Computed values

Ce1 H6 La1 (space group R-3m) (+3% biaxial strain in the (11-20) plane) was studied in GGA-PBE, where its cell volume per atom equals 10.9 Å^3/atom.
Within GGA-PBE, ordered W0.875Mo0.125 (space group C2/m) (-1.6% uniaxial strain along [010]) is found to have a cell volume per atom of 16.0 Å^3/atom.
Within PET-MAD-S 1.6+D3(BJ) (machine-learned potential), ordered MoSe1.5Te0.5 (space group P3m1) (+0.75% uniaxial strain along [0001]) is found to have a cell volume per atom of 21.9 Å^3/atom.
Within MACE-MPA-0 (machine-learned potential), O6 Sn1 Sr2 Ti1 (space group C2/m) is found to have a cell volume per atom of 12.9 Å^3/atom.
mercury sulfide (space group P63mc) (-0.5% biaxial strain in the (10-10) plane) was studied in Stillinger-Weber (force field), where its cell volume per atom equals 25.0 Å^3/atom. Experiment gives unstrained HgS (F-43m) a volume of 25.05 Å³/atom (diffraction).
Within PET-OMat-S (machine-learned potential), Ge4 Na2 Ni3 Pd3 (space group P6/mmm) is found to have a cell volume per atom of 16.6 Å^3/atom.
ordered MoS1.5Se0.25Te0.25 (space group Pm) was studied in GFN1-xTB (tight binding) (remark: doubtful: it relaxed to a cell whose proportions differ from the given one's by over 8%), where its cell volume per atom equals 18.3 Å^3/atom.
beta-silicon nitride (space group P63/m) (at 2.5 GPa) was studied in DFT-LDA, where its cell volume per atom equals 10.1 Å^3/atom. In experiments on Si3N4 (P63/m) at ambient pressure, the volume is 10.39 Å³/atom (200 K, diffraction).
Within GGA-PBEsol, Mn2 O7 Ta2 (space group Fd-3m) (no spin) is found to have a cell volume per atom of 9.8 Å^3/atom.
Within DFT-LDA, Sn2PbSiGe4 (space group Pm) is found to have a cell volume per atom of 26.5 Å^3/atom.
Within rev-vdW-DF2, ordered W0.5Mo0.5PI (space group P-6m2) is found to have a cell volume per atom of 20.3 Å^3/atom.
Within MACE-MPA-0 (machine-learned potential), Al6 O1 (space group R-3m) is found to have a cell volume per atom of 21.7 Å^3/atom.